Simulation summary

[LDA] VHf2Pt2S10 (space group P-3m1) (remark: doubtful: it includes the strain energy of another functional's geometry): ΔHf = -1.1 eV atom⁻¹
[r2SCAN+rVV10] Nb2S2SeTe, sheet (remark: doubtful): work function φ = 5.9 eV
[MS2] MnNiTe2O8 (space group P-3m1), on the lattice of MnNiSe2O8 (remark: doubtful: the run may have ended in a false, metastable or unconverged electronic or spin state): density of states N(E) averaged over approximately EF ± 0.4 eV = 0.632 states/eV per atom, spin polarization around the Fermi energy = -1.38 %, maximum local spin moment = 2.507 μB
[r2SCAN] tetragonal zircon BiVO4 (space group I41/amd), +0.8% biaxial strain in the (100) plane: computed direct band gap = 2.888 eV
[PBEsol] ZnNi₂Mn (space group R3̄m) (remark: not the ground state): net magnetic moment μ = 0.0 μB per atom
[mBEEF] NiCuMn₂Se₄ (space group P4̄2m) (remark: doubtful): density of states N(E) averaged over approximately EF ± 0.2 eV = 0.425 states/eV per atom, spin polarization around the Fermi energy = 100 %, maximum local spin moment = 3.958 μB
[r2SCAN] FeCaSrBeO₆ (space group F4̄3m): ΔHf = -1.5 eV atom⁻¹
[revTPSS] AlFeSi₂ (space group Cmcm) (remark: doubtful: it includes the strain energy of another functional's geometry): ΔHf = -0.4 eV atom⁻¹
[r2SCAN] AlIn₃P₄ (space group Cmmm): density of states N(E) averaged over approximately EF ± 0.2 eV = 0.453 states/eV per atom
[PET-OMat-S (machine-learned potential)] Cu3AsS4 (space group Pmm2): atomic volume = 19 Å3/atom; vs experimental value: Cu3AsS4 (Pmn21): volume = 18.37 Å³/atom (diffraction)
[LDA] xenon (space group Im3̄m), applied [001]–[110] shear of +3.6%: strain-induced change in total energy = 1.264 meV/atom, shear stress τ = 0.224 GPa
[mBJ] LaLu2NbO7 (space group Cmcm): computed band gap Eg = 3.4 eV